Calculations on the (100) surface plane of FeZn in P4/mmm, no. 123 with DFT-r2SCAN yield a surface energy of 2.0 J/m2.
With DFT-r2SCAN, we obtain for LaCoN3 in P21/c a density of 5.24 g/cm³, an energy above competing phases of 177 meV/atom and a cohesive energy of 5.07 eV/atom.
With DFT-HSE06, we obtain for CaF4Mg in C2/c, no. 15 a theoretical least direct gap of 9.33 eV.
Calculations on CuGaMgSe3 in Cm, no. 8 with r2SCAN+rVV10 yield an energy of formation of -0.8 eV/atom.
Calculations on Al2NZr3 in P4_132, no. 213 with Boltzmann equation in the hybrid HSE06 yield a share of the lattice thermal conductivity that is tunnelling between modes at 300 K by the Boltzmann equation in HSE06 of 2.09 % and a mean width of the phonons, as a share of their frequency, in HSE06 at 300 K of 0.6 %.
Calculations on BeHgTe2 in I-42d, no. 122 with PBEsol, with the gap widened to HSE06's yield an electronic permittivity with the gap widened to HSE06's of 9.0 and a static permittivity with the gap widened to HSE06's of 14.1.
With r2SCAN, for the best-conducting or the mean polarisation, we obtain for C3NZr4 in R-3m, no. 166 (remark: above a zero of ε1 at 1.36 eV that is too damped to count) an energy of the lowest plasmon for the best-conducting or the mean polarisation of 15.97 eV.
Calculations on thallium(III) arsenate (TlAsO4) in I4_1/a, no. 88 with r2SCAN+rVV10 yield a density of 8.17 g/cm³, an energy above competing phases of -37 meV/atom and a cohesive energy of 3.96 eV/atom.
Calculations on the (010) surface plane of B4La2O9 in P-1, no. 2 with r2SCAN+rVV10 yield a surface energy of 1.0 J/m2.
Calculations on NdTe3Tm in Pnma, no. 62 with r2SCAN+rVV10 yield a lattice thermal conductivity along a at 300 K by the Boltzmann equation in r2SCAN of 1.00 W/(m K), a lattice thermal conductivity along b at 300 K by the Boltzmann equation in r2SCAN of 1.35 W/(m K), a lattice thermal conductivity along c at 300 K by the Boltzmann equation in r2SCAN of 1.03 W/(m K), a free path beyond which half of the heat is carried at 300 K by the Boltzmann equation in r2SCAN of 11.2 nm, a mean lattice thermal conductivity with one isotope of each element at 300 K by the Boltzmann equation in r2SCAN of 1.13 W/(m K) and a share of the heat-carrying phonons' scattering that is by four-phonon collisions at 300 K by the Boltzmann equation in r2SCAN of 5.3 %.
Calculations on Ba3P4 in Fdd2, no. 43 with DFT-r2SCAN yield a volume of 30 Å³/atom. Experiment gives Ba3P4 (Fdd2) a volume of 29.74 Å³/atom (diffraction).
Calculations on Al2CaP2 in P6_3/mmc, no. 194 with DFT-HSE06 yield a theoretical least direct gap of 2.47 eV, a density of 2.43 g/cm³ and an energy above competing phases of 17 meV/atom.
Calculations on CaMg5Sb4 in P-3m1, no. 164 with r2SCAN+rVV10 yield a shear modulus of 24 GPa and a Young's modulus of 60 GPa.
With DFT-r2SCAN, we obtain for 9R-barium manganite in R-3m, no. 166 a density of 6.19 g/cm³, an energy above competing phases of -28 meV/atom and a cohesive energy of 5.38 eV/atom. Experimentally, BaMnO3 (β, hexagonal, P63/mmc) has a density of 6.07 g/cm³ (pycnometry).
Calculations on O4Sc2Y in Pm, no. 6 with DFT-r2SCAN yield a largest atomic moment of 0.21 μB, a magnetisation of 0.02 T and a size of the spin polarisation at Fermi level of 13 %.
With AMSET without the carriers' screening of phonons (r2SCAN's bands fitted to HSE06's, with spin-orbit coupling), we obtain for lithium tungstate (Li2WO4) in Fd-3m, no. 227 (temperature: 600, bands: hse06, carriers: electrons, doping: 19) a mobility of electrons at 600 K by AMSET of 1 cm²/(V s), a mobility of electrons at 600 K by AMSET along the second-best axis of 1 cm²/(V s), a share of polar phonons in the pure crystal's scattering of electrons at 600 K of 97 %, a rate at which polar phonons scatter electrons in the pure crystal at 600 K of 514.6 per ps, a mobility with 10¹⁹ electrons per cm³ at 600 K by AMSET of 1 cm²/(V s) and a conductivity with 10¹⁹ electrons per cm³ at 600 K by AMSET of 1 S/cm.